DFT results

r2SCAN gives IrNb<sub>8</sub> (Fmmm) a V/N of 17.4 Å^3/atom.

GFN1-xTB (tight binding) predicts that ordered AlAs<sub>0.8</sub>P<sub>0.2</sub> (I-4) has a V/N of 21.5 Å^3/atom.

r2SCAN gives PdBaO<sub>3</sub> (P6<sub>3</sub>mc) a V/N of 15.1 Å^3/atom.

r2SCAN predicts that Y<sub>5</sub>LaSb<sub>6</sub> (C2/m) has a V/N of 30.8 Å^3/atom.

MACE-MPA-0 (machine-learned potential) gives In<sub>3</sub>NiPd (P-3m1) a V/N of 19.5 Å^3/atom.

PBEsol predicts that ordered Nb<sub>3</sub>Se<sub>0.75</sub>S<sub>0.25</sub> (Fm-3) has a V/N of 16.2 Å^3/atom.

r2SCAN+SOC gives HgAg<sub>2</sub>Pd<sub>4</sub> (Immm) a V/N of 16.2 Å^3/atom.

rVV10 predicts that Li<sub>2</sub>TeI<sub>6</sub> (R-3) has a V/N of 34.9 Å^3/atom.

r2SCAN predicts that Mo<sub>2</sub>Nb<sub>2</sub>CN<sub>3</sub> (P2/m) has a V/N of 10.4 Å^3/atom.

PBEsol predicts that PbCoLaGeSi (Imm2) has a V/N of 20.0 Å^3/atom.

PET-OMat-S+D3(BJ) (machine-learned potential) predicts that tetragonal Sn2CdBeP4 (I-4) has a V/N of 22.1 Å^3/atom.

PBEsol gives CoMoSi (Pnma) a V/N of 12.3 Å^3/atom.

MACE-MPA-0 (machine-learned potential) predicts that Zn<sub>4</sub>VTi (P4/mmm) has a V/N of 14.4 Å^3/atom.

PBEsol gives Sn<sub>2</sub>FeSrBa<sub>2</sub>O<sub>9</sub> (P3m1) a V/N of 13.1 Å^3/atom.

r2SCAN predicts that Pb<sub>6</sub>S<sub>5</sub>Te (C2/m) has a V/N of 28.1 Å^3/atom.

HSE06 gives Ag<sub>2</sub>NaCl<sub>3</sub> (I4/mmm) a V/N of 22.2 Å^3/atom.

PBEsol gives Ga<sub>5</sub>NP<sub>4</sub> (I-4) a V/N of 18.0 Å^3/atom.

PET-MAD-S 1.6 (machine-learned potential) gives CaTaIr (P4/nmm) a V/N of 23.6 Å^3/atom.

rVV10 predicts that FeWO4Cl (P4/nmm) (remark: not the ground state) has a V/N of 17.4 Å^3/atom.

PBEsol predicts that In<sub>2</sub>La<sub>4</sub>O (I4/mmm) has a V/N of 28.7 Å^3/atom.

MACE-MPA-0 (machine-learned potential) predicts that CdPb<sub>2</sub>S<sub>2</sub>Se (P1) has a V/N of 27.8 Å^3/atom.

HSE06 predicts that wurtz-stannite HgCu<sub>2</sub>SiS<sub>4</sub> has a V/N of 19.5 Å^3/atom.

PBEsol predicts that BiIn<sub>2</sub>Ti<sub>5</sub> (I4/mmm) has a V/N of 18.3 Å^3/atom.

LDA predicts that Sc<sub>5</sub>SbSe<sub>5</sub> (C2/m) has a V/N of 21.4 Å^3/atom.

PBEsol gives Nb<sub>2</sub>TaHf<sub>3</sub>C<sub>6</sub> (C2/m) a V/N of 11.5 Å^3/atom.

PET-OMAD-S (machine-learned potential) predicts that ZnPt<sub>2</sub>ScLa (I-4m2) has a V/N of 20.4 Å^3/atom.

r2SCAN predicts that Ba2Pt2In (C2/c) has a V/N of 27.6 Å^3/atom.

PBEsol predicts that Al<sub>10</sub>As<sub>8</sub>BiP (P-4) has a V/N of 23.4 Å^3/atom.

N12 predicts that Al<sub>4</sub>CoY<sub>2</sub>Ge<sub>2</sub> (I4/mmm) has a V/N of 17.7 Å^3/atom.

PBEsol predicts that Cs<sub>3</sub>BAs<sub>2</sub> (C2/c) has a V/N of 37.7 Å^3/atom.

LDA predicts that Tl2InWO3F3 (R3) has a V/N of 17.5 Å^3/atom.

GFN1-xTB (tight binding) gives titanium nitride (TiN) a V/N of 9.2 Å^3/atom. When TiN (Fm-3m) is measured, the volume is 9.51 Å³/atom (diffraction).